Simulation summary

Crystal, Symmetry, Case, experimental value, Method, Remark, Result
trigonal InN3Y2, "P-3m1, no. 164", at 15 GPa, -, DFT-PBEsol, -, change in cell volume -7.149 %
tetragonal ordered In0.25Sc0.5Al0.25N, "P-4m2, no. 115", -, -, DFT-r2SCAN, -, G_VRH 53.13 GPa; VRH Young's modulus 143.3 GPa; elastic stiffness coefficient c11 263.8 GPa; elastic stiffness coefficient c12 79.97 GPa; elastic stiffness coefficient c13 138.7 GPa
orthorhombic AuCuSn8, "C222, no. 21", -, -, DFT-PBE, "doubtful: the k-mesh, or the interpolation on it, may be too coarse", lattice constant a 6.653 Å; lattice constant c 6.532 Å; theoretical density 7.889 g/cm3; average nearest-neighbor distance 2.822 Å; shortest bond length from Sn to its first coordination sphere 2.804 Å; maximum distance from Sn to its first-shell neighbors 3.125 Å
pyrite-type PdS2, -, -, "PdS2 (Pbca): band gap 0.8 eV (powder, upper end of quoted experimental range 0.7-0.8 eV)", DFT (LDA), -, computed energy gap 0.0 eV
YLuAl2O6, I-42m, on the lattice of LaLuAl2O6, -, DFT (LDA), -, electron effective mass 0.70 mₑ
Ag2TaNbO6, R3, -, -, DFT-PBE, -, V/N 13 Å3/atom
Br4FeMn, -, two-dimensional crystal, -, DFT (LDA), -, magnetic moment per atom 1.5 μB per atom
rock-salt LaN, "Fm-3m, no. 225", +2% biaxial strain in the (001) plane, unstrained LaN (Fm-3m): volume 18.62 Å³/atom (diffraction), PBEsol+SOC, -, V/N 19 Å3/atom
orthorhombic GaSeTeTl, "Fmmm, no. 69", -1.6% uniaxial strain along [100], -, HSE06@PBE, -, computed minimum vertical band gap 0.612 eV
tetragonal NbO2, "I4_1/amd, no. 141", +1% uniaxial strain along [110], unstrained NbO2 (I41/a): density 5.9 g/cm³ (X-ray), DFT-r2SCAN, -, lattice constant a 4.020 Å; lattice constant c 8.799 Å; theoretical density 5.836 g/cm3; average nearest-neighbor distance 2.010 Å; shortest bond length from O to its first coordination sphere 2.010 Å; maximum distance from O to its first-shell neighbors 2.150 Å
BaSr2Sn3O9, P4/mmm, +1.6% biaxial strain in the (001) plane, -, DFT-PBEsol, -, electron effective mass 0.17 mₑ
hexagonal Re2Y, "P6_3/mmc, no. 194", -, -, DFT-r2SCAN, -, V/N 19 Å3/atom
delafossite ScCuO2, R-3m, at 1.5 GPa, -, mBJ, doubtful, hole eff. mass (directional harmonic avg.) 1.130 mₑ
B3 OZn, -, -4.5% biaxial strain in the (110) plane, "unstrained OZn (zinc blende, F-43m): band gap 3.27 eV", SCAN, -, computed minimum vertical band gap 1.061 eV
hexagonal Gd2O3, "P-3m1, no. 164", -, -, DFT (LDA), -, maximum local spin moment 6.877 μ_B
rhombohedral ordered CoSi0.25Ge0.75, "R3, no. 146", -, -, vdW-DF-cx, doubtful: it includes the strain energy of another functional's geometry, formation enthalpy -0.3 eV/atom
VN, Fm-3m, on the lattice of NbN, -, DFT-PBE, doubtful; without LO-TO splitting, ω_max(Γ) 100 cm^-1
tetragonal AsIn, "P4/nmm, no. 129", -, "AsIn (zincblende, F-43m): density 5.667 g/cm³", PBE+D3(BJ), -, theoretical density 6.723 g/cm3; average nearest-neighbor distance 2.799 Å; lattice constant a 4.600 Å; lattice constant c 4.430 Å; mean distance between the arsenic site and the 4 closest atoms 2.799 Å
In2Ge2O7, Fd-3m, +2% biaxial strain in the (001) plane, -, DFT-r2SCAN, doubtful, hole eff. mass (directional harmonic avg.) 1.743 mₑ
GeSb2Se2Te2, -, "two-dimensional crystal, +2.25% uniaxial strain along a shortest lattice vector", -, DFT-HSE06, "doubtful: the k-points may have missed a band edge, or a crossing of bands", EA 5.1 eV
SnSi4C5, P3m1, -, -, MACE-MPA-0 (machine-learned potential), without LO-TO splitting, ω_max(Γ) 826 cm^-1
La2MoN2O2, P-6m2, at 5 GPa, -, DFT-PBE, -, computed energy gap 0.0 eV
TaNbN2, Imm2, -, -, DFT-PBE, without LO-TO splitting, ω_max(Γ) 581 cm^-1
HfNbV2O8, C2/m, spins alternating (110) planes, -, DFT-PBE, -, computed energy gap 0.0 eV
rutile TiO2, P42/mnm, -, volume 10.41 Å³/atom (diffraction), PET-OMat-S (machine-learned potential), -, V/N 11 Å3/atom
cubic ordered Ge2.5Si0.5N4, "F-43m, no. 216", -, -, DFT-r2SCAN, -, V/N 10 Å3/atom
trigonal ordered W0.5Mo0.5S1.5Se0.5, "P3m1, no. 156", -0.8% biaxial strain in the (0001) plane, -, PET-OMat-S+D3(BJ) (machine-learned potential), -, V/N 18 Å3/atom
tetragonal Co3Fe2Ni3, "P-4m2, no. 115", +1.5% shear strain between [110] and [001], -, DFT-PBEsol, -, D(E) averaged from about 0.2 eV below to about 0.2 eV above EF 0.757 states/eV per atom; electron spin polarization in an energy window around EF -54.46 %; maximum local spin moment 2.679 μ_B; energy relative to the unstrained structure 1.282 meV atom⁻¹; σ_shear 2.563 GPa
monoclinic ordered Sn0.25Ge0.125Si0.625, "Cm, no. 8", -, -, DFT (LDA), -, V/N 23 Å3/atom
KScHf2O6, Amm2, -, -, optB88-vdW, -, computed minimum vertical band gap 3.598 eV
ScInAlN3, I4mm, +1.5% biaxial strain in the (001) plane, -, PET-OMat-S (machine-learned potential), -, energy relative to the unstrained structure 4.238 meV atom⁻¹; mean in-plane stress σ∥ (positive = tensile) 3.930 GPa
trigonal ordered Ga0.75Al0.25N, "P3m1, no. 156", -, -, DFT-PBEsol, -, hole eff. mass (directional harmonic avg.) 0.608 mₑ